DFT results

LDA run on monoclinic SnGe₄Si₇ [Cm] finished: average volume per atom = 21.7 Å3/atom
r2SCAN run on rhombohedral Sr₂AgO₂I [R3̄m] finished: average volume per atom = 25.0 Å3/atom
r2SCAN run on tetragonal Mn₈Ge [I4/mmm] finished: average volume per atom = 10.8 Å3/atom
EAM (force field) run on hexagonal Cu₇Au [P6̄m2] finished: average volume per atom = 12.6 Å3/atom
PBEsol run on rhombohedral In₄N₃P [R3m] finished: average volume per atom = 17.6 Å3/atom
WC run on cubic lithium hexafluoroantimonate [Fm3̄m] finished: average volume per atom = 15.5 Å3/atom
MACE-MPA-0 (machine-learned potential) run on orthorhombic LaHfNO₂ [Pmma] finished: average volume per atom = 14.1 Å3/atom
HSE06 run on Ag2InGaO4 [P-3m1] finished: average volume per atom = 13.4 Å3/atom
r2SCAN run on monoclinic PuGe₂ [C2/c], +0.75% uniaxial strain along [001] finished: average volume per atom = 21.9 Å3/atom [expt.: unstrained PuGe2 (I41/amd): volume = 19.36 Å³/atom (diffraction)]
r2SCAN+rVV10 run on monoclinic AlVCl₄I₂ [C2/m] finished: average volume per atom = 28.9 Å3/atom
MACE-MPA-0 (machine-learned potential) run on rhombohedral BaPb₂Sc₄O₉ [R3̄m] finished: average volume per atom = 14.6 Å3/atom
r2SCAN run on orthorhombic Rb₂MgPo₂ [Ibam] finished: average volume per atom = 44.0 Å3/atom
PBEsol run on B1 lead selenide, at 2 GPa finished: average volume per atom = 27.5 Å3/atom [expt.: PbSe (Fm-3m) at ambient pressure: volume = 28.67 Å³/atom (298 K, diffraction)]
r2SCAN run on Ba2AlNbO6 [Fm-3m] finished: average volume per atom = 12.7 Å3/atom
MACE-MPA-0 (machine-learned potential) run on hexagonal Mn₃Ge [P6₃/mmc] finished: average volume per atom = 11.9 Å3/atom
r2SCAN run on monoclinic Be₃ZnS₃Te [Pm] finished: average volume per atom = 17.7 Å3/atom
HSE06 run on orthorhombic indium tungstate [Pbcn], +3% biaxial strain in the (001) plane finished: average volume per atom = 19.7 Å3/atom [expt.: unstrained In2W3O12 (Pbcn): volume = 18.38 Å³/atom (diffraction)]
rev-vdW-DF2 run on NiS2 [P-3m1] finished: average volume per atom = 15.1 Å3/atom [expt.: NiS2 (Pa-3): volume = 15.24 Å³/atom (135 K, diffraction)]
r2SCAN+rVV10 run on triclinic C₂₀H₁₀N₄O₂ [P1̄], at 1 GPa finished: average volume per atom = 9.3 Å3/atom [expt.: C20H10N4O2 (P-1) at ambient pressure: volume = 10.30 Å³/atom (296 K, diffraction)]
WC run on monoclinic BaPbHgO₂Cl₂ [Cm] finished: average volume per atom = 22.6 Å3/atom
PET-OMat-S (machine-learned potential) run on tetragonal VPd [P4/mmm] finished: average volume per atom = 14.2 Å3/atom
r2SCAN run on La4BiS7 [P-4m2] finished: average volume per atom = 24.2 Å3/atom
PBEsol run on trigonal ordered Hf₀.₅Ti₁.₅CSe [P3m1] finished: average volume per atom = 13.7 Å3/atom
PBEsol run on rhombohedral Fe₃NiSi₄ [R3] finished: average volume per atom = 10.8 Å3/atom